Computed values

Ba$_3$VO$_6$ (space group Cmc2$_1$) | r2SCAN+U (remark: the magnetic order is undecided) | largest atomic moment: 0.51 μB | magnetisation: 0.06 T
fresnoite-type Rb$_2$V$_3$O$_8$ | r2SCAN+U (remark: the magnetic order is undecided) | largest atomic moment: 0.66 μB | magnetisation: 0.05 T | lead of parallel spins over the best other order: 0.0 meV per magnetic atom
TaMn$_3$ (space group P3m1) | DFT-r2SCAN | largest atomic moment: 3.74 μB | magnetisation: 0.00 T | size of the spin polarisation at Fermi level: 0.00 %
Fe$_{13}$Si$_3$ (space group Pm-3m) | DFT-r2SCAN | largest atomic moment: 2.85 μB | magnetisation: 2.00 T | size of the spin polarisation at Fermi level: 51 % | lead of parallel spins over the best other order: 95 meV per magnetic atom
Fe$_{13}$Co$_2$ (space group C2/m) | DFT-r2SCAN | largest atomic moment: 2.86 μB | magnetisation: 2.54 T | size of the spin polarisation at Fermi level: 63 % | lead of parallel spins over the best other order: 106 meV per magnetic atom
FeC2O4·2H2O (space group C2/c) | DFT-r2SCAN (remark: the magnetic order is undecided) | largest atomic moment: 3.45 μB | magnetisation: 0.37 T
Ti$_2$Fe$_3$Si (space group P6$_3$/mmc) | DFT-r2SCAN | largest atomic moment: 2.14 μB | magnetisation: 0.61 T | size of the spin polarisation at Fermi level: 34 %
Sr2CuTeO6 (space group I4/m, #87) | r2SCAN+U | largest atomic moment: 0.73 μB | magnetisation: 0.00 T | lead of parallel spins over the best other order: -3 meV per magnetic atom; vs experimental value: ordered moment 0.69 μB (tetragonal double perovskite, powder, for Cu, 1.5 K, neutron diffraction)
eta-carbide-type Ti$_4$Cu$_2$O | DFT-r2SCAN (remark: the magnetic order is undecided) | largest atomic moment: 0.38 μB | magnetisation: 0.28 T | size of the spin polarisation at Fermi level: 23 % | lead of parallel spins over the best other order: 3 meV per magnetic atom
rocksalt CeO | DFT-r2SCAN (remark: the magnetic order is undecided) | largest atomic moment: 0.72 μB | magnetisation: 0.00 T | size of the spin polarisation at Fermi level: 0.00 %
ZrMn4P2 (space group P42/mnm) | DFT-r2SCAN | largest atomic moment: 2.45 μB | magnetisation: 0.00 T | size of the spin polarisation at Fermi level: 0.00 % | lead of parallel spins over the best other order: -112 meV per magnetic atom
α-MnMoO$_4$ | r2SCAN+U+rVV10 | largest atomic moment: 4.15 μB | magnetisation: 0.00 T | lead of parallel spins over the best other order: -5 meV per magnetic atom
Ta2CoB2 (space group Immm) | DFT-r2SCAN | largest atomic moment: 0.66 μB | magnetisation: 0.00 T | size of the spin polarisation at Fermi level: 0.00 % | lead of parallel spins over the best other order: -12 meV per magnetic atom
Lu2V2O7 (space group C2/m) | DFT-HSE06 (remark: the magnetic order is undecided) | largest atomic moment: 0.80 μB | magnetisation: 0.15 T | lead of parallel spins over the best other order: 0.0 meV per magnetic atom; vs experimental value: Lu2V2O7 (Fd-3m): ordered moment 0.95 μB (powder, for V, 5 K, SQUID saturation moment per V), net moment 0.176 μB/atom (at 5 K, by magnetisation measurements, on a polycrystal)
HfVF$_6$ (space group Fm-3m) | DFT-HSE06 | largest atomic moment: 2.29 μB | magnetisation: 0.00 T | lead of parallel spins over the best other order: -1 meV per magnetic atom
Mo$_4$Fe$_4$Si$_7$ (space group I4/mmm) | DFT-r2SCAN | largest atomic moment: 1.65 μB | magnetisation: 0.00 T | size of the spin polarisation at Fermi level: 0.00 % | lead of parallel spins over the best other order: -40 meV per magnetic atom
CaGd4O7 (space group P-1) | DFT-r2SCAN (remark: the magnetic order is undecided) | largest atomic moment: 6.86 μB | magnetisation: 0.23 T | lead of parallel spins over the best other order: -4 meV per magnetic atom
Fe$_2$CoSn (space group F-43m) | DFT-r2SCAN | largest atomic moment: 2.95 μB | magnetisation: 1.39 T | size of the spin polarisation at Fermi level: 62 % | lead of parallel spins over the best other order: 82 meV per magnetic atom
Nb2Mn3Co (space group P63/mmc) | DFT-r2SCAN | largest atomic moment: 2.76 μB | magnetisation: 0.00 T | size of the spin polarisation at Fermi level: 0.00 % | lead of parallel spins over the best other order: -52 meV per magnetic atom
RaFeO3 (space group P4/mbm) | DFT-r2SCAN | largest atomic moment: 2.96 μB | magnetisation: 0.00 T | lead of parallel spins over the best other order: -4 meV per magnetic atom
C15 ZrZn$_2$ | DFT-r2SCAN | largest atomic moment: 0.70 μB | magnetisation: 0.26 T | size of the spin polarisation at Fermi level: 12 % | lead of parallel spins over the best other order: 51 meV per magnetic atom; vs experimental value: saturation magnetisation 0.04 T
CrTi$_2$O$_5$ (space group C2/c) | DFT-HSE06 | largest atomic moment: 2.44 μB | magnetisation: 0.28 T | lead of parallel spins over the best other order: -12 meV per magnetic atom
layered perovskite Sr2MoO4 (space group I4/mmm) | DFT-r2SCAN | largest atomic moment: 0.85 μB | magnetisation: 0.00 T | size of the spin polarisation at Fermi level: 0.00 % | lead of parallel spins over the best other order: -72 meV per magnetic atom
Fe9ZnGe2 (space group P-3m1) | DFT-r2SCAN | largest atomic moment: 2.81 μB | magnetisation: 1.82 T | size of the spin polarisation at Fermi level: 58 % | lead of parallel spins over the best other order: 49 meV per magnetic atom
Ti$_2$TaMo$_2$ (space group R-3m) | DFT-r2SCAN (remark: the magnetic order is undecided) | largest atomic moment: 0.10 μB | magnetisation: 0.04 T | size of the spin polarisation at Fermi level: 3 % | lead of parallel spins over the best other order: 0.0 meV per magnetic atom
GdFeAl$_4$ (space group Pmma) | DFT-r2SCAN | largest atomic moment: 7.14 μB | magnetisation: 0.00 T | size of the spin polarisation at Fermi level: 0.00 %
rocksalt MnO (space group Fm-3m) | DFT-HSE06 | largest atomic moment: 4.25 μB | magnetisation: 0.00 T | lead of parallel spins over the best other order: -89 meV per magnetic atom; vs experimental value: ordered moment 4.79 μB (for Mn)
Sr$_2$V$_3$O$_9$ (space group Cc) | DFT-HSE06 | largest atomic moment: 0.70 μB | magnetisation: 0.00 T | lead of parallel spins over the best other order: -3 meV per magnetic atom
Mg$_4$VO$_5$ (space group C2/m) | r2SCAN+U | largest atomic moment: 2.20 μB | magnetisation: 0.00 T | lead of parallel spins over the best other order: -142 meV per magnetic atom
MnAl$_5$ (space group C2/m) | DFT-r2SCAN | largest atomic moment: 3.28 μB | magnetisation: 0.00 T | size of the spin polarisation at Fermi level: 0.00 % | lead of parallel spins over the best other order: -99 meV per magnetic atom
La$_3$Al$_5$TaO$_{14}$ (space group C2) | DFT-r2SCAN (remark: the magnetic order is undecided) | largest atomic moment: 0.33 μB | magnetisation: 0.04 T | lead of parallel spins over the best other order: 0.0 meV per magnetic atom
full-Heusler Co$_2$FeSi | DFT-r2SCAN | largest atomic moment: 3.10 μB | magnetisation: 1.59 T | size of the spin polarisation at Fermi level: 70 % | lead of parallel spins over the best other order: 183.7 meV per magnetic atom; vs experimental value: ordered moment 2.6 μB (L2_1 full Heusler, for Fe, 300 K, XMCD at L2), saturation magnetisation 1.508 T (L21)